Formula, Space group, System, measured, Method, Remark, Result
Cd2ZnTe3(11-20), "P3m1, trigonal", 4.6 Å film, -, HSE06@PBE, -, calculated minimum direct band gap 2.731 eV
Bi2Pd, "I4/mmm, tetragonal", "Bi_Pd^{0} defect, under -1.2% of biaxial strain in the (001) plane, 27-atom cell, Bi-rich", -, rev-vdW-DF2, doubtful, defect formation enthalpy ΔHf 2.12 eV
α-Sn(111), -, "11.3 Å film, hydrogen-capped", -, DFT-PBE, doubtful: it includes the strain energy of another functional's geometry, surface energy referenced to the bulk and molecular H2 0.334 J/m^2
cubic K2SiF6(110), "Fm-3m, cubic", 5.7 Å film, "bulk K2SiF6 (Fm-3m): optical gap 9.6 eV (powder, 7.3 K, exciton peak in synchrotron VUV luminescence excitation spectrum)", DFT-PBEsol, -, calculated minimum direct band gap 6.927 eV
Y2AsPO8, I-4m2, -, -, DFT (LDA), -, highest phonon frequency at q = 0 for the cell used in the calculation 1038 cm-1; energy relative to the composition-weighted average of YAsO4 and YPO4 in their I41/amd forms 6.776 meV per atom
Ti2CN, "R-3m, rhombohedral", -, -, BLYP, -, electronic density of states near the Fermi level (within about 0.4 eV) 0.323 states/eV per atom
ordered AlP0.5Sb0.5(11-20), "P3m1, trigonal", 6.1 Å film, -, DFT-PBE, doubtful: it includes the strain energy of another functional's geometry, γ_surf 0.54 J/m^2
ordered In0.5Al0.5As0.5Sb0.5, "Pmm2, orthorhombic", -, -, PET-OMat-S (machine-learned potential), -, bulk modulus 49 GPa
BaSrZnAs2(11-20), "P3m1, trigonal", 6.6 Å film, -, DFT (LDA), doubtful: it includes the strain energy of another functional's geometry, γ_surf 0.66 J/m^2
Ca2CuGe, "Amm2, orthorhombic", "Cd_Cu defect, 16.7% Cd", -, revPBE, -, electronic density of states near the Fermi level (within about 0.4 eV) 0.609 states/eV per atom
Mg2PBr, "P-6m2, hexagonal", -, -, DFT-PBEsol, doubtful, "relative permittivity εr (electronic contribution, averaged over directions) 6.072; orientationally averaged refractive index in the long-wavelength limit 2.464"
CoNi4Al3Si2, Amm2, -, -, SCAN, -, net magnetization 0.08 μB/atom
ordered Cd0.5Zn0.5S0.75Te0.25(11-20), "P3m1, trigonal", 6.1 Å film, -, PET-OMAD-S+D3(BJ) (machine-learned potential), -, γ_surf 0.49 J/m^2
WMoSi4, Cmmm, "(010) surface, 7.9 Å film", -, DFT-PBEsol, -, vacuum work function 4.55 eV
stannite Cu2HgSnSe4, "I-42m, tetragonal", "Se_i^{0} defect, 32-atom cell", -, LAK, -, calculated HOMO-LUMO gap 0.000 eV
ZrCuSiAs, "P4/nmm, tetragonal", under +2% of biaxial strain in the (001) plane (on the ordered crystal's own axes), -, DFT (LDA), -, electronic density of states near the Fermi level (within about 0.4 eV) 0.209 states/eV per atom
B-Ta2O5(001), "C2/c, monoclinic", 10.7 Å film, -, DFT-r2SCAN, -, ionization potential 8.72 eV
beta-Si3N4, -, "Se_N defect (site 2 of 2), 1 in 16", -, DFT-PBE, -, substitutional energy 6.73 eV
ordered W0.4Mo0.6S0.6Se1.4, "Cm, monoclinic", "S_Mo^{0} defect (next to 6 Se), 30-atom cell, from the pure elements", -, r2SCAN+D3(BJ), -, defect formation enthalpy ΔHf 5.18 eV
Hf3CN2, "P6_322, hexagonal", "Se_N defect (site 1 of 2), 25% Se", -, DFT-PBEsol, -, electronic density of states near the Fermi level (within about 0.4 eV) 0.245 states/eV per atom
ordered Sn0.1Si0.4Ge0.5, "R3m, rhombohedral", "Vac_Ge^{0} defect (site 4 of 5), 30-atom cell, from the pure elements", -, DFT (LDA), -, defect formation enthalpy ΔHf 2.70 eV
Al6SbPAs4, "Cm, monoclinic", -, -, HSE03, -, calculated bandgap 1.81 eV
TiTaRu2, P4/mmm, "(110) surface, 6.5 Å film", -, DFT-r2SCAN, -, γ_surf 2.48 J/m^2
InTe, "P-6m2, hexagonal", -, "InTe (tetragonal, I4/mcm): electron mass 0.09 m_e", SCAN, -, effective mass of electrons 0.08 m_e
L12 Fe3Pt, Pm-3m, "(111) surface, 8.5 Å film", -, DFT-PBEsol, -, γ_surf 2.24 J/m^2
Ru3Ga4, "P-1, triclinic", "Al_Ga defect (6-fold site), under -0.5% of biaxial strain in the (100) plane, 1 in 20", -, DFT-r2SCAN, doubtful: it includes the strain energy of another functional's geometry, substitutional energy -0.21 eV
Si3H, -, 2D sheet, -, DFT-PBEsol, -, E_vac − E_CBM 3.85 eV
ordered Ge0.5Si2.5N4, "Pm, monoclinic", "N_i^{0} defect, 28-atom cell", -, DFT-PBE, -, total spin moment ms of the cell 1 μ_B
wurtzite AlSb(11-20), "P6_3mc, hexagonal", 13.0 Å film, "AlSb (cubic, F-43m): electron affinity 3.6 eV", PBEsol+D3(BJ), -, E_vac − E_CBM 3.98 eV
α-Pt2Si, -, -, -, DFT-PBE, -, electronic density of states near the Fermi level (within about 0.4 eV) 0.275 states/eV per atom
Ga3P2N, "Cc, monoclinic", -, -, DFT-PBE, -, formation energy from the elements -0.33 eV/atom
α-V2O5(010), "Pmmn, orthorhombic", 5.8 Å film, -, PW91, doubtful: it includes the strain energy of another functional's geometry, γ_surf 0.59 J/m^2